How well do first-principles methods describe CeIrSi (P213)?

Volume: expt.: 20.75 Å³/atom (diffraction) | calculated: r2SCAN 21.27 Å³/atom; PBE 21.05 Å³/atom